compound & space group & method & average volume per atom [Å3/atom] & experiment \\
\hline
La$_{4}$NiGa$_{3}$ & Pmm2 & r²SCAN & 26.4 & - \\
In5Sn4Bi2 & C2/m & r²SCAN & 28.4 & - \\
Y$_{2}$Pd$_{2}$Pb & P4/mbm & r²SCAN & 22.4 & volume = 21.95 Å³/atom (diffraction) \\
La$_{2}$CuInS$_{5}$ & Pnma & r²SCAN & 21.6 & - \\
MgNi$_{2}$WO$_{6}$ & R3 & r2SCAN+U & 10.4 & - \\
La3AlO & Pm-3m & r2SCAN+rVV10 & 25.3 & - \\
ordered Rb$_{0.5}$K$_{0.5}$O$_{3}$ & C2/m & r²SCAN & 17.9 & - \\
Ti3Nb2Mn3 & Immm & r²SCAN & 15.4 & - \\
SrCuSn$_{4}$ & P2$_{1}$/m & r²SCAN & 26.2 & - \\
Co$_{2}$NiPt$_{3}$ & Cmmm & r²SCAN & 13.3 & - \\
IrPt3Si4 & Pm & r²SCAN & 14.8 & - \\
Ra$_{2}$LaCu$_{2}$TaO$_{8}$ & P4/mmm & r²SCAN & 14.1 & - \\
TlV2Cl8 & C2/m & r2SCAN+U+rVV10 & 29.2 & - \\
Pd2CuAl & P4/mmm & r²SCAN & 13.6 & - \\
C3H7KN8O4 & P-1 & r2SCAN+rVV10 & 10.1 & - \\
PrPt$_{4}$In & F-43m & r²SCAN & 18.8 & - \\
Ni$_{3}$Pt$_{4}$In & Pmma & r²SCAN & 14.3 & - \\
Sr2Zn3Ga4Ge & P-4m2 & r²SCAN & 20.4 & - \\
Ta$_{4}$Nb$_{4}$V & I4/mmm & r²SCAN & 17.7 & - \\
Li$_{7}$Ba$_{2}$ & R-3m & r²SCAN & 31.6 & - \\
V$_{6}$FePd & Pm-3 & r²SCAN & 13.1 & - \\
Ba(BF$_{4}$)$_{2}$ & C2/m & r²SCAN & 12.6 & volume = 12.61 Å³/atom (200 K, diffraction) \\
Sc$_{3}$Zr$_{3}$NiTe$_{2}$ & P-62m & r²SCAN & 21.6 & - \\
ZrGa$_{2}$ & I4$_{1}$/amd & r²SCAN & 17.7 & ZrGa2 (Cmmm): volume = 17.69 Å³/atom (diffraction) \\